With DFT-r2SCAN, we obtain for ZnCo$_{2}$Ge [Fm$\bar{3}$m] a total magnetic moment per atom of 0.00 μB/atom.
Calculations on RhNb$_{2}$Ta$_{4}$Se$_{2}$ [I4/mmm] with rev-vdW-DF2 yield a total magnetic moment per atom of 0.00 μB/atom.
Calculations on GaLu$_{5}$Te$_{4}$(31$\bar{2}$) [C2/m] with DFT-r2SCAN (remark: on (31−2), with the saddle 0.22 eV below the gas) yield a r2SCAN activation energy for NH$_{3}$ dissociation from the gas phase of 0.00 eV.
With DFT-HSE06, we obtain for Al$_{2}$Y$_{4}$O$_{9}$ [P2$_{1}$/c] a calculated E$_{g}$^dir of 6.08 eV.
Calculations on MoCrO$_{6}$ [P$\bar{1}$] with r²SCAN+rVV10 yield a modulus of rigidity (G) of 37 GPa and an elastic modulus of 89 GPa.
With DFT-r2SCAN, we obtain for InLa$_{3}$N$_{2}$(10$\bar{1}$2) [P6$_{3}$/mmc] a workfunction of 2.71 eV.
With DFT-r2SCAN, we obtain for AuLa$_{2}$KTe$_{6}$ [P4/nmm] a V/N of 31.8 Å³ per atom.
Calculations on tsumoite (BiTe) with DFT-r2SCAN yield a ρ$_{calc}$ of 7.70 g/cc, an E$_{hull}$ (compound itself excluded from the hull) of 3 meV/atom, an E$_{coh}$ of 2.50 eV per atom and a total DOS at the Fermi energy of 0.02 per eV per atom. When BiTe (P-3m1) is measured, the density is 8.16 g/cm³ (tsumoite, measured specific gravity).
With DFT-r2SCAN, we obtain for Zn$_{4}$Po$_{3}$Se [I$\bar{4}$2m] a ρ$_{calc}$ of 6.89 g/cc, an E$_{hull}$ (compound itself excluded from the hull) of 23 meV/atom and an E$_{coh}$ of 2.29 eV per atom.
With DFT-r2SCAN, we obtain for ReV$_{4}$ [I4/m] an E$_{f}$ of -0.25 eV per atom.
Calculations on GaCo$_{3}$Ta$_{3}$Sb$_{2}$ [Imm2] with DFT-r2SCAN yield a V/N of 16.6 Å³ per atom.
With DFT-r2SCAN, we obtain for InBiO$_{3}$ [I4/m] a V/N of 17.3 Å³ per atom. When InBiO3 (Pna21) is measured, the volume is 13.99 Å³/atom (diffraction).